triclinic C46H54Si2 (P-1) / rVV10 / average volume per atom: 9.2 Å³/atom; vs observed: volume 9.48 Å³/atom (123 K, diffraction)
cubic CdSb2 (Pa-3) / r2SCAN / average volume per atom: 29.3 Å³/atom
Pb2SeS (P4/mmm) / MACE-MPA-0 (machine-learned potential) / average volume per atom: 28.8 Å³/atom
monoclinic SnGe (C2/m), (010) in-plane biaxial strain of -3.6% / PBEsol / average volume per atom: 21.3 Å³/atom
simple hexagonal Sn / rSCAN / average volume per atom: 27.5 Å³/atom; vs observed: Sn (I41/amd): volume 27.05 Å³/atom (diffraction)
orthorhombic Cu3SnO4 (Fmm2) / PBEsol / average volume per atom: 12.5 Å³/atom
rhombohedral Sn5S2SeTe2 (R-3m), at 4 gigapascals / TM / average volume per atom: 25.2 Å³/atom
triclinic GaAlP2Te4Se4 (P1), -0.5% [100] uniaxial strain / PBEsol / average volume per atom: 28.2 Å³/atom
tetragonal AlCuOSe (P4/nmm), at 1 gigapascals / rev-vdW-DF2 / average volume per atom: 13.6 Å³/atom
monoclinic Sn2BaRb2Se4 (C2/m) / HSE06 / average volume per atom: 35.3 Å³/atom
tetragonal AuPt4Ti5 (P4/mmm) / HSE12s / average volume per atom: 15.4 Å³/atom
Mn2Ir5Rh5 (Pmmm) / PBEsol / average volume per atom: 13.5 Å³/atom
Ag3AuS2 (R32) / PBEsol / average volume per atom: 22.7 Å³/atom; vs observed: Ag3AuS2 (P4132): volume 19.13 Å³/atom (diffraction)
trigonal Ga4Au4Se7Te (P3m1) / rev-vdW-DF2 / average volume per atom: 26.0 Å³/atom
tetragonal Ni2Pd2Ag4Fe11Mn (I4mm) / r2SCAN / average volume per atom: 13.6 Å³/atom
hexagonal BaGe2 (P6/mmm) / rVV10+SOC / average volume per atom: 29.5 Å³/atom; vs observed: BaGe2 (I41/amd): volume 27.93 Å³/atom (diffraction)
Zr2TiWSi4 (Pm), +0.75% biaxial strain in the (001) plane / PBEsol / average volume per atom: 15.8 Å³/atom
Hf3Cu (Pm-3m) / r2SCAN / average volume per atom: 19.2 Å³/atom
Al2Ga2NAs3 (P3m1) / PBEsol / average volume per atom: 19.8 Å³/atom
rhombohedral Zr8SiC3 (R-3m), at 4 gigapascals / r2SCAN / average volume per atom: 18.3 Å³/atom
tetragonal Ca3SiO5 (I4/mcm) / PBEsol / average volume per atom: 12.1 Å³/atom; vs observed: Ca3SiO5 (Cm): volume 13.36 Å³/atom (diffraction)
trigonal PbInScBr6 (P312) / WC / average volume per atom: 33.7 Å³/atom
MgCd7S5Se3 (P3m1) / SevenNet-0 (machine-learned potential) / average volume per atom: 27.2 Å³/atom
CrGa (Pm-3m), +1.6% uniaxial strain along [111] / r2SCAN / average volume per atom: 14.9 Å³/atom; vs observed: unstrained CrGa (R-3m): volume 13.78 Å³/atom (diffraction)